{"formula": "Cd3SSe2", "sg": "Cm", "case": "-1.5% uniaxial strain along [001]", "xc": "r2SCAN meta-GGA", "a [angstrom]": 22.37, "cell length b [angstrom]": 4.304, "unit cell dimension c [angstrom]": 6.879, "crystal density [g/cc]": 5.289, "average distance from each atom to its closest neighbor [angstrom]": 2.590, "shortest Se nearest-neighbour distance [angstrom]": 2.634}
{"formula": "cubic CsHgCl3", "case": "-1.5% uniaxial strain along [110]", "xc": "MACE-MPA-0 (machine-learned potential)", "mean atomic volume [A^3/atom]": 31.4, "experimental value": "unstrained CsHgCl3 (Pm-3m): volume = 32.20 Å³/atom (diffraction)"}
{"formula": "HfTiSe4", "sg": "P2_1/m", "xc": "DFT (PBE)", "effective mass of electrons [mₑ]": 0.39}
{"formula": "GaAlNP", "sg": "Pmm2", "case": "+1% biaxial strain in the (001) plane", "xc": "r²SCAN+D3(BJ)", "mean atomic volume [A^3/atom]": 15.1}